Simulation summary

DFT-HSE06 run on NaLaLi2Cl6 (space group R3) finished: Hill-averaged shear modulus G_H = 8.83 GPa, Young's modulus E in the Hill approximation = 22.76 GPa, elastic stiffness constant C11 = 35.97 GPa, elastic stiffness constant C12 = 17.63 GPa, elastic stiffness constant C13 = 8.82 GPa, elastic stiffness constant C33 = 24.61 GPa
DFT-HSE06 run on rhombohedral Mg2BiS (space group R-3m, no. 166) finished: electronic density of states near the Fermi level (within about 0.2 eV) = 0.203 states/eV per atom, average band velocity magnitude at E_F = 9.851 10⁵ m/s
HSE06+D3(BJ) run on rhombohedral ZrTe2 (space group R-3m, no. 166), +1% equibiaxial strain in (0001) (remark: without LO-TO splitting) finished: ω_max(Γ) = 231 1/cm
optB88-vdW run on orthorhombic MgPd2O3 (space group Immm, no. 71) finished: theoretical energy gap = 0.00 eV
MACE-MPA-0 (machine-learned potential) run on Pd2Al (space group I4/mmm) finished: average volume per atom = 14.8 A^3/atom
DFT (LDA) run on tetragonal Nb2Ru (space group P4/mmm, no. 123) finished: formation energy from the elements = -0.16 eV/atom
DFT-PBEsol run on rhombohedral Mg3Cu3In (space group R-3m, no. 166) (remark: doubtful) finished: electronic density of states near the Fermi level (within about 0.2 eV) = 0.327 states/eV per atom
DFT-r2SCAN run on orthorhombic LuCN2F (space group Cmcm, no. 63) (remark: without LO-TO splitting) finished: ω_max(Γ) = 2136 1/cm
HSE06+D3(BJ) run on orthorhombic BiSbS2F2 (space group Pmn21, no. 31) finished: conduction-band effective mass = 0.48 mₑ
DFT-PBEsol run on tetragonal PdPtAgGa (space group I4/mmm, no. 139), +2% equibiaxial strain in (001) (remark: without LO-TO splitting) finished: ω_max(Γ) = 222 1/cm
r²SCAN+SOC run on InCu (space group P63/mmc), at 5 GPa finished: electronic density of states near the Fermi level (within about 0.2 eV) = 0.416 states/eV per atom, average band velocity magnitude at E_F = 10.66 10⁵ m/s
DFT-PBEsol run on orthorhombic LaYO3 (space group Pnma, no. 62), external pressure of 6 GPa finished: average volume per atom = 14.4 A^3/atom
DFT-PBEsol run on trigonal In3N2As (space group P3m1, no. 156) finished: average volume per atom = 19.0 A^3/atom
r²SCAN+rVV10 run on LaScO3 (space group P21/m) finished: theoretical energy gap = 4.24 eV [lab value: LaScO3 (Pnma): band gap 6.0 eV (onset of optical conductivity)]
optPBE-vdW run on monoclinic SnSi4Ge2C (space group Pm, no. 6), -1% equibiaxial strain in (001) finished: average volume per atom = 19.9 A^3/atom
DFT-HSE06 run on tetragonal Na2PH (space group I4mm, no. 107) finished: theoretical E_g^dir = 2.231 eV
PET-MAD-S 1.6 (machine-learned potential) run on trigonal MgZn5Se6 (space group P3m1, no. 156) finished: formation energy from the elements = -0.96 eV/atom
BEEF-vdW run on tetragonal Ta2Pd (space group I4/mmm, no. 139) finished: electronic density of states near the Fermi level (within about 0.2 eV) = 0.938 states/eV per atom, average band velocity magnitude at E_F = 3.770 10⁵ m/s
optB88-vdW run on monoclinic CaYZn (space group Cm, no. 8) finished: electronic density of states near the Fermi level (within about 0.4 eV) = 0.950 states/eV per atom
DFT-r2SCAN run on tetragonal TiVRu2Si4 (space group P4/mmm, no. 123), fixed TiVNi2Si4 cell finished: magnetic moment per atom = 0.14 Bohr magnetons per atom
rSCAN run on cubic LiYAuGa (space group F-43m, no. 216) finished: formation energy from the elements = -0.62 eV/atom
LAK run on trigonal K2PbSnSb2 (space group P3m1, no. 156) finished: formation energy from the elements = -0.41 eV/atom
DFT (LDA) run on Ta4Zr2C3 (space group P3m1) finished: electronic density of states near the Fermi level (within about 0.2 eV) = 0.699 states/eV per atom
DFT-r2SCAN run on tetragonal K2MoOBr5 (space group I4mm, no. 107) (remark: without LO-TO splitting) finished: ω_max(Γ) = 975 1/cm